Calculated properties

When CoCuAl4 (P4/mmm) is calculated with PBEsol, the mean atomic volume is 15.2 Å^3/atom.
When Co4Cu3Ag (P-6m2) is calculated with PET-OMat-S (machine-learned potential), the mean atomic volume is 12.2 Å^3/atom.
We ran r²SCAN on cubic CsSnCl3 and found that its mean atomic volume is 34.6 Å^3/atom. Measurements on it find a volume of 33.35 Å³/atom (diffraction).
We ran PBEsol on galena (PbS) (Fm-3m) and found that its mean atomic volume is 25.6 Å^3/atom. In experiments on it, the volume is 25.86 Å³/atom (120 K, diffraction).
When 1T-HfS2 is calculated with vdW-DF2, the mean atomic volume is 24.4 Å^3/atom.
When ordered ZrPtSi1.5Ge0.5 (Pm) is calculated with PBE, the mean atomic volume is 16.6 Å^3/atom.
We ran PET-OMat-S+D3(BJ) (machine-learned potential) on ordered Al0.5In0.5P0.5As0.25Sb0.25 (Pm) and found that its mean atomic volume is 25.5 Å^3/atom.
We ran PBE on Tl3AsSe2S (Cm) and found that its mean atomic volume is 31.3 Å^3/atom.
When Rb3Ge3BrCl2I6 (Cm) is calculated with MACE-MPA-0 (machine-learned potential), the mean atomic volume is 42.1 Å^3/atom.
We ran PBEsol on InSb-I and found that its mean atomic volume is 34.7 Å^3/atom. Measurements on InSb (F-43m) find a volume of 33.85 Å³/atom (diffraction).
We ran optB86b-vdW on Cs3TaO8 (I-42m) and found that its mean atomic volume is 18.7 Å^3/atom.
We ran PBEsol+D3(BJ) on ordered Zn0.5Cd0.5CO3 (R-3) and found that its mean atomic volume is 10.2 Å^3/atom.
When cubic BAs (F-43m) is calculated with r2SCAN+D3(BJ), the mean atomic volume is 13.5 Å^3/atom. In experiments on it, the volume is 13.63 Å³/atom (diffraction).
When Ga4AlAs2Sb3 (P1) is calculated with r²SCAN, the mean atomic volume is 26.3 Å^3/atom.
When TlSe-type TlInTe2 is calculated with PBEsol, the mean atomic volume is 31.2 Å^3/atom. Experiment gives it a volume of 32.38 Å³/atom (diffraction).
We ran PET-OMat-S (machine-learned potential) on ordered CoNiAs1.5P0.5 (Pmm2) and found that its mean atomic volume is 13.6 Å^3/atom.